Computed values

monoclinic Ni2GaS3 [No. 9]; DFT-r2SCAN; magnetic moment 0.00 μB per atom
K3BaNb4O12 [Im-3m]; DFT-r2SCAN; root-mean-square Fermi velocity 5.21 10⁵ m/s
orthorhombic BaCaMgBi2 [No. 36], temperature: 300; DFT-HSE06; lattice thermal conductivity in its best direction at 300 K by the Boltzmann equation in HSE06 2.14 W/(m K); mean lattice thermal conductivity with one isotope of each element at 300 K by the Boltzmann equation in HSE06 1.62 W/(m K); share of the heat-carrying phonons' scattering that is by four-phonon collisions at 300 K by the Boltzmann equation in HSE06 11.6 %; free path beyond which half of the heat is carried at 300 K by the Boltzmann equation in HSE06 23.3 nm; lattice thermal conductivity along a at 300 K by the Boltzmann equation in HSE06 2.14 W/(m K); lattice thermal conductivity along b at 300 K by the Boltzmann equation in HSE06 1.51 W/(m K)
rhombohedral Sr2Zr7O16 [No. 148]; DFT-HSE06; lattice thermal conductivity along a at 300 K by the Boltzmann equation in HSE06 5.43 W/(m K); lattice thermal conductivity along b at 300 K by the Boltzmann equation in HSE06 5.43 W/(m K); lattice thermal conductivity along c at 300 K by the Boltzmann equation in HSE06 6.40 W/(m K); free path beyond which half of the heat is carried at 300 K by the Boltzmann equation in HSE06 36.1 nm; mean lattice thermal conductivity with one isotope of each element at 300 K by the Boltzmann equation in HSE06 5.77 W/(m K); share of the heat-carrying phonons' scattering that is by four-phonon collisions at 300 K by the Boltzmann equation in HSE06 3.8 %
Mg4Pt2GaGe [P-4m2]; DFT-r2SCAN; width of the hyperbolic range of photon energy 0.00 eV; chroma C* 3; lightness L* 79; redness a* 1; yellowness b* -3; least plasma energy over polarisations 3.67 eV
rhombohedral Y3Rh4Hg [No. 166], (01-18)-oriented surface; DFT-r2SCAN; surface energy 1.40 J/m²
orthorhombic Nd3GaTe2 [No. 71]; DFT-HSE06 (remark: 4f moments left out); magnetic moment 0.00 μB per atom
CuAl2-type FeSn2; DFT-r2SCAN; volume 19.3 Å³ per atom; vs measured: volume = 18.97 Å³/atom (diffraction)
tetragonal BeZnSn2As4 [No. 82], (110)-oriented surface; DFT-r2SCAN; surface energy 0.74 J/m²
monoclinic BaPt2Sn2 [No. 11]; DFT-r2SCAN; formation energy -0.87 eV per atom
Li2Cd5O5 [C2/m], (102) surface; DFT-r2SCAN; work function 3.54 eV
monoclinic Na2ZnSiO4 [No. 7], temperature: 300; DFT-r2SCAN; lattice thermal conductivity in its best direction at 300 K by the Boltzmann equation in r2SCAN 6.66 W/(m K); mean lattice thermal conductivity with one isotope of each element at 300 K by the Boltzmann equation in r2SCAN 5.34 W/(m K); share of the heat-carrying phonons' scattering that is by four-phonon collisions at 300 K by the Boltzmann equation in r2SCAN 11.7 %; free path beyond which half of the heat is carried at 300 K by the Boltzmann equation in r2SCAN 56.5 nm; lattice thermal conductivity along a at 300 K by the Boltzmann equation in r2SCAN 5.14 W/(m K); lattice thermal conductivity along b at 300 K by the Boltzmann equation in r2SCAN 4.15 W/(m K)
orthorhombic BaZn2Sb2 [No. 62], (201)-oriented surface; DFT-r2SCAN; surface energy 0.51 J/m²
orthorhombic Ti3Zn2Ga [No. 65]; DFT-r2SCAN; volume 15.5 Å³ per atom
tetragonal AgZn2InS4 [No. 82]; DFT-HSE06; calculated band gap 2.11 eV; vs measured: Ag0.5In0.5ZnS2 (alloy): optical gap = 1.95 eV (solid solution of ZnS and AgInS2)
CdAl4O7 [C2/c]; DD-RSH-CAM with spin-orbit coupling; calculated band gap 7.21 eV
tetragonal Li2ZnSiSe4 [No. 121]; r2SCAN+rVV10; density-of-states mass of the electrons 0.23 mₑ; density-of-states mass of the holes 3.08 mₑ; electrons' least distance to the next band, among the states near their edge 0.54 eV; electron mass in the lightest direction 0.21 mₑ; electron mass in the heaviest direction 0.29 mₑ; distance from the electrons' edge to the other spin's 0.00 eV
triclinic Na2Ni7O14 [No. 2], temperature: 300; Boltzmann equation in PET-OMat, on a structure that the potential relaxed and DFT didn't; mean width of the phonons, as a share of their frequency, at 300 K by the Boltzmann equation in a learned potential 4.49 %; share of the heat-carrying phonons' scattering that is by four-phonon collisions at 300 K by the Boltzmann equation in a learned potential 4.1 %; free path beyond which half of the heat is carried at 300 K by the Boltzmann equation in a learned potential 8.9 nm
antifluorite Ca2Si; DFT-r2SCAN; density 1.96 g/cm³; energy above competing phases -43 meV/atom; cohesive energy 3.49 eV/atom; vs measured: Ca2Si (Pnma): density = 2.12 g/cm³ (X-ray)
orthorhombic SrCaTl [No. 62]; DFT-r2SCAN; density 5.12 g/cm³; energy above competing phases -8 meV/atom; cohesive energy 2.42 eV/atom
monoclinic Ag2HgSiSe2S2 [No. 5]; DFT-HSE06; calculated band gap 1.40 eV
rhombohedral Sr3Pt2 [No. 148]; r2SCAN+rVV10; volume 29.1 Å³ per atom
TaSe2 [P-6m2]; r2SCAN+rVV10 (remark: the magnetic order is undecided); largest atomic moment 0.40 μB; size of the spin polarisation at Fermi level 38 %
monoclinic CsSbS2 [No. 14]; HSE06+D3; calculated least direct gap 2.83 eV; calculated band gap with spin-orbit coupling 2.64 eV; density 4.31 g/cm³; energy above competing phases 8 meV/atom